trigonal Ga3PAsSb(11-20) surface in P3m1, 4.1 Å film; r2SCAN meta-GGA; electron affinity 3.66 eV
orthorhombic Ti2N in Fddd; MACE-MPA-0 (machine-learned potential); V/N 12.9 A^3/atom; vs experiment: Ti2N (I41/amd): volume = 12.58 Å³/atom (diffraction)
monoclinic WTeS in C2/m, freestanding sheet, 2 layers; rev-vdW-DF2; conduction-band effective mass 0.55 mₑ
NaCl-type BaSe, O_i^{0}, 32-atom cell; PBE+D3(BJ); calculated maximum bandgap in the neighbourhood of the Fermi energy 2.012 eV; calculated HOMO-LUMO gap 2.012 eV; vs experiment: undoped BaSe (NaCl type, Fm-3m): band gap = 3.42 eV (single crystal, 2 K, indirect, X conduction band to Γ valence band)
monoclinic TiPt2S2Se4 in Cm; r²SCAN+D3(BJ); a 13.24 Å; lattice constant b 3.604 Å; lattice parameter c 8.180 Å; D_calc 7.207 g/cm3; ⟨dNN⟩ 2.438 Å; ∠(a, c) of the conventional cell 105.0 degrees
cubic K(111) surface in Im-3m, 7.6 Å film; DFT (PBEsol) (remark: doubtful: it includes the strain energy of another functional's geometry); surface energy γ 0.15 J/m^2; vs experiment: K (Im-3m): mean surface energy = 0.12 J/m²
tetragonal HfZrO4(110) surface in I41/a, 7.1 Å film; DFT (PBEsol); E_vac − E_VBM 5.84 eV
cubic LiPt in Pm-3m, N_i^{0}, 32-atom cell; DFT (PBE); mean density of states in a window of roughly ±0.4 eV centred on EF 0.384 states/eV per atom
hexagonal BN in P-6m2, freestanding sheet, 1 layer; rev-vdW-DF2; electron affinity 1.68 eV; vs experiment: BN (cubic, F-43m): electron affinity = -0.3 eV
trigonal K2Bi2SnS6 in P-31m; DFT-LDA; Hill shear modulus 18.20 GPa; VRH-averaged elastic modulus E 46.74 GPa; highest Gamma-point phonon wavenumber of the calculated cell 274.0 cm⁻¹; ν_VRH 0.284; isotropic aggregate VP 3.611 km s⁻¹; speed of sound (shear waves, polycrystal) 1.984 km s⁻¹
BiSbSeTe2, freestanding sheet; DFT (PBE); E_vac − E_VBM 5.19 eV
trigonal GaAl2PAs2 in P3m1, Ge_As (next to 4 Al), 1 in 8; DFT (PBE); substitutional energy 1.77 eV
LaYH6O6 in P-6; DFT-LDA; mh* (harmonic average over directions) 0.970 mₑ
monoclinic AlB3N4 in Pm, V_B^{0} (site 1 of 3), 32-atom cell, from the pure elements; rev-vdW-DF2; formation energy E_f 7.38 eV
tetragonal InGaY2N4 in P-42m, V_In^{0}, 32-atom cell; DFT-LDA; net magnetic moment of the simulation cell (spin only) 3 μ_B; largest local magnetic moment (spin contribution) 0.597 μ_B
hexagonal CaHCl(11-20) surface in P63/mmc, 7.7 Å film; DFT-LDA (remark: doubtful: it includes the strain energy of another functional's geometry); surface energy γ 0.67 J/m^2
trigonal MgZn3O4(11-20) surface in P3m1, 4.8 Å film; DFT-LDA; E_vac − E_VBM 6.06 eV
rhombohedral PbSnSe2 in R-3m; DFT (PBE); a 4.310 Å; lattice parameter c 21.55 Å
Mg4H2O5 in P-3m1, sheet, 2 layers; r²SCAN+rVV10; mh* (harmonic average over directions) 0.798 mₑ
orthorhombic LuAlTa2O8 in Immm; DFT (PBEsol) (remark: doubtful); conduction-band effective mass 0.95 mₑ
Zr3Si3N8 in Pm; DFT (PBEsol); D_calc 4.130 g/cm3; ⟨dNN⟩ 1.823 Å; a 8.118 Å; lattice constant b 3.151 Å; lattice parameter c 8.250 Å; ∠(a, c) of the conventional cell 116.5 degrees
W, (111) slab, about 7 Å thick, with Fe for the outermost W; DFT-LDA; net spin moment 0.52 μB/atom
SnSi7C8 in R3m, Ga substituting for Si (site 5 of 7), 14.3% Ga; DFT-LDA; calculated HOMO-LUMO gap 0.000 eV
orthorhombic MnCl2 in Ccce; vdW-DF-cx; largest local magnetic moment (spin contribution) 4.460 μ_B
β-MoGe2 in I4/mmm, V_Ge^{0}, 27-atom cell; DFT (PBE); mean density of states in a window of roughly ±0.4 eV centred on EF 0.439 states/eV per atom
FeCo2Pt3 in C2/m, (010) surface, 3.8 Å film; WC; work function 4.87 eV
SnPtSSe3 in P3m1, Sb substituting for S, 1 in 4; DFT-LDA; mean density of states in a window of roughly ±0.4 eV centred on EF 0.243 states/eV per atom
orthorhombic Lu2In3N5(010) surface in Immm, 9.5 Å film; DFT (PBE); surface energy γ 0.85 J/m^2
In2GaAlSb4 in Pmm2; DFT-LDA; Hill shear modulus 25.85 GPa; VRH-averaged elastic modulus E 66.34 GPa; ν_VRH 0.283; empirical-model Hv 3.904 GPa; isotropic aggregate VP 3.953 km s⁻¹; speed of sound (shear waves, polycrystal) 2.174 km s⁻¹
HfSiO4 in F-43m, Ga substituting for Si, 1 in 4; r2SCAN meta-GGA (remark: doubtful: it includes the strain energy of another functional's geometry); substitutional energy 6.40 eV
tetragonal HfTi2N3 in I4/mmm, V_N^{0} (next to 4 Hf and 2 Ti), 30-atom cell, from the pure elements; optB88-vdW (remark: doubtful: it includes the strain energy of another functional's geometry); formation energy E_f 3.92 eV
Cr2MoSi in Ama2; r2SCAN meta-GGA (remark: doubtful: it includes the strain energy of another functional's geometry); E_form -0.14 eV/atom